DFT results

DFT (PBE) gives α′-Ga₂S₃ (No. 9) a D_calc of 3.427 g/cm3, an average nearest-neighbour interatomic distance of 2.290 Å, a length of lattice vector a of 6.510 Å, a b of 11.46 Å, a c of 6.463 Å and a β angle of the conventional unit cell of 108.6 °. Experiment gives it a density of 3.65 g/cm³ (298 K) and a = 11.127, b = 6.412, c = 7.038 Å (monoclinic alpha'-Ga2S3, 300 K, powder XRD, on the paper's own axes). DFT (PBE) predicts that Ni₆PGa₂ (No. 189) has a D_calc of 8.158 g/cm3, an average nearest-neighbour interatomic distance of 2.318 Å, a length of lattice vector a of 6.307 Å, a c of 3.088 Å and an average bond length from Ga to its 9 closest atoms of 2.470 Å. PBE+D3(BJ) predicts that ZrCl₄ (No. 13) has a D_calc of 2.809 g/cm3, a length of lattice vector a of 6.323 Å, a b of 7.407 Å, a c of 6.208 Å, a β angle of the conventional unit cell of 108.6 ° and an average bond length from Zr to its 6 closest atoms of 2.501 Å. Experiment gives it a density of 2.8 g/cm³ (monoclinic) and a = 6.361, b = 7.407, c = 6.256 Å (X-ray diffraction, on the paper's own axes). DFT (PBE) predicts that B₄AlSbAs₄ (No. 8) has a D_calc of 4.928 g/cm3, an average nearest-neighbour interatomic distance of 2.143 Å, a length of lattice vector a of 18.74 Å, a b of 3.577 Å, a c of 5.135 Å and a β angle of the conventional unit cell of 105.7 °. DFT (PBEsol) predicts that Pb₂SeSO₆ (No. 6) has a D_calc of 6.870 g/cm3, an average nearest-neighbour interatomic distance of 1.813 Å, a length of lattice vector a of 4.495 Å, a b of 5.407 Å, a c of 6.445 Å and a β angle of the conventional unit cell of 106.5 °. DFT (PBE) predicts that Ga₄SeS₅ (No. 1) has a D_calc of 3.694 g/cm3, an average nearest-neighbour interatomic distance of 2.327 Å, a length of lattice vector a of 6.476 Å, a b of 6.578 Å, a c of 6.620 Å and an average bond length from Se to its 2 closest atoms of 2.362 Å. DFT (PBEsol) gives GaIn₂AsP₂ (No. 9) a D_calc of 4.966 g/cm3, an average nearest-neighbour interatomic distance of 2.434 Å, a length of lattice vector a of 12.29 Å, a b of 7.082 Å, a c of 6.706 Å and a β angle of the conventional unit cell of 90.11 °. r2SCAN meta-GGA gives pyrite-type PdAs₂ a D_calc of 7.774 g/cm3, an average nearest-neighbour interatomic distance of 2.454 Å, a length of lattice vector a of 6.027 Å and an average bond length from Pd to its 6 closest atoms of 2.517 Å. In experiments on it, the density is 7.94 g/cm³ (pyrite, 298 K) and a = 5.97 Å (C2 (pyrite type)).